PET-OMat-S (machine-learned potential) run on TiTaGe2 (space group Amm2) (remark: doubtful; without LO-TO splitting) finished: ω_max(Γ) = 309 cm^-1
r2SCAN+D3(BJ) run on cubic Ag4BrCl3 (space group P-43m) finished: enthalpy of formation = -0.56 eV per atom
GGA-PBE run on geikielite (MgTiO3) (space group R-3), (11-20) surface, 7.6 Å film finished: mean nearest-neighbour (NN) spacing = 1.888 Å, separation of the film's two opposite outermost atomic planes = 6.975 Å, minimum atomic pair distance r_min = 1.749 Å
r²SCAN run on AuCu3-type LaPd3 finished: atomic volume = 18.5 Å³/atom [expt.: volume = 18.98 Å³/atom (diffraction)]
LDA+U run on monoclinic CdMnCl4 (cadmium manganese chloride) (space group C2/m), two-dimensional structure, number of layers: 1 finished: total magnetic moment per atom = 0.83 Bohr magnetons per atom
PBE0@PBE run on Al2In3GaSe6, sheet (remark: doubtful) finished: electron affinity χ = 3.41 eV
GGA-PBEsol run on monoclinic Zr2SiGe3 (space group Cm) finished: enthalpy of formation = -0.70 eV per atom
GGA-PBE run on trigonal TiMoCN (space group P3m1) finished: unit cell dimension a = 2.910 Å, lattice constant c = 5.584 Å, D_calc = 6.888 g/cc, mean nearest-neighbour (NN) spacing = 2.169 Å, Mo–neighbour distance averaged over the 6 closest atoms = 2.160 Å
PBE+D3(BJ) run on triclinic In4Sb4SeSTe10 (space group P1) finished: enthalpy of formation = -0.20 eV per atom
LDA run on tetragonal Fe-Co-Ni compound FeCo2Ni (space group P4/mmm), Cu_Fe, 25% Cu-doped finished: density of states within about 0.4 eV of the Fermi energy = 1.098 states/eV per atom, spin polarisation near the Fermi level = -51.52 %, net μ_spin per cell = 22.67 μB, maximum site-projected spin moment = 2.524 μB
WC run on trigonal Cd3SSe2 (space group P3m1), Vac_Se^{0} (site 4 of 4), 36-atom host supercell finished: computed highest occupied to lowest unoccupied eigenvalue gap = 0.956 eV
GGA-PBE run on tetragonal Sr2HfZrO6 (strontium hafnium zirconium oxide) (space group I4/m), (1 0 0) slab, 8.7 Å thick layer finished: mean nearest-neighbour (NN) spacing = 2.125 Å, separation of the film's two opposite outermost atomic planes = 7.763 Å, minimum atomic pair distance r_min = 1.935 Å
HSE run on FeSi-type RuSi (space group P213) (remark: doubtful: the step to a band edge, which was taken from another method's bands, may not hold here) finished: computed lowest direct bandgap = 0.740 eV [expt.: band gap = 0.26 eV (electrical transport)]
GGA-PBEsol run on monoclinic Ag-Al compound AgAl (space group Pm), Si_Al (site 2 of 4), 1 out of 16 finished: density of states within about 0.4 eV of the Fermi energy = 0.312 states/eV per atom
PBE+D3(BJ) run on monoclinic Hf3SSe5 (space group Cm) finished: Voigt–Reuss–Hill shear modulus = 26.77 GPa, VRH Young's modulus = 64.47 GPa, Poisson's ratio νH in the Hill approximation = 0.204
r2SCANh run on orthorhombic BaBiO2Cl(1 0 0) (space group Cmcm), 11.6 Å thick layer finished: computed bandgap energy = 3.06 eV [expt.: bulk BaBiO2Cl (Cmcm): band gap = 3.71 eV (powder, UV-vis diffuse reflectance)]
r²SCAN run on HfZrN2 (space group C2/m), (010) surface, 7.9 Å film finished: vacuum work function = 4.00 eV
GGA-PBEsol run on Ra, (110) film, about 11 Å thick finished: vacuum work function = 2.38 eV
PET-MAD-S 1.6 (machine-learned potential) run on rock-salt hafnium monocarbide(0 0 1) (space group Fm-3m), 6.9 Å thick layer finished: specific surface energy = 1.88 J/m^2 [expt.: HfC (phase not stated): mean surface energy = 1.825 J/m² (1773 K, multiphase equilibrium)]
GGA-PBE run on InAlAsBi (space group R3m), (11-20) surface, 20.1 Å film finished: specific surface energy = 0.40 J/m^2
r2SCAN+D3(BJ) run on tetragonal digallium pentatelluride(1 0 0) (space group I4/m), 3.9 Å thick layer (remark: doubtful: it includes the strain energy of another functional's geometry) finished: specific surface energy = 0.45 J/m^2
GGA-PBEsol run on monoclinic Hf2Zr3MoN6 (hafnium zirconium molybdenum nitride) (space group Pm), Zr_Hf^{0} (site 2 of 2), 24-atom host supercell finished: density of states within about 0.4 eV of the Fermi energy = 0.378 states/eV per atom
r²SCAN run on monoclinic cobalt monogermanide finished: density of states within about 0.2 eV of the Fermi energy = 0.483 states/eV per atom
MACE-MPA-0 (machine-learned potential) run on permingeatite (Cu3SbSe4), (1 0 0) slab, 5.7 Å thick layer finished: specific surface energy = 0.47 J/m^2
GGA-PBEsol run on FeB-type HfSi (space group Pnma) finished: unit cell dimension a = 6.825 Å, b = 3.759 Å, lattice constant c = 5.201 Å, D_calc = 10.28 g/cc, mean nearest-neighbour (NN) spacing = 2.567 Å, minimum atomic pair distance r_min = 2.449 Å [expt.: a = 6.889, b = 3.772, c = 5.223 Å (diffraction, on the paper's own axes), density = 10.27 g/cm³ (FeB type)]
LDA run on tetragonal SnPbSeTe(1 0 0) (space group P4/nmm), 6.6 Å thick layer finished: ionisation energy = 4.41 eV
SevenNet-l3i5+D3(BJ) (machine-learned potential) run on monoclinic WMoS2Se2 (space group Pm) finished: Voigt–Reuss–Hill shear modulus = 23.54 GPa, VRH Young's modulus = 61.90 GPa
PBE+D3(BJ) run on hexagonal W3ZrS8 (tungsten zirconium sulfide) (space group P-6m2), Bi_S (site 1 of 4), 1 out of 24 finished: density of states within about 0.4 eV of the Fermi energy = 0.268 states/eV per atom
LDA run on rhombohedral CdGa4As4S(11-20) (space group R3m), 6.0 Å thick layer (remark: doubtful: it includes the strain energy of another functional's geometry) finished: specific surface energy = 0.77 J/m^2
PET-OMAD-S (machine-learned potential) run on RhAuPb4 (space group I422) (remark: without LO-TO splitting) finished: ω_max(Γ) = 147 cm^-1
GGA-PBEsol run on cubic Ce3HfO8 (cerium hafnium oxide) (space group Pm-3m) finished: atomic volume = 12.4 Å³/atom
PET-OMat-S (machine-learned potential) run on tetragonal Sc3InN4 (scandium indium nitride) (space group I4/mmm), Ge_In, 1 out of 4 finished: substitutional energy = 0.65 eV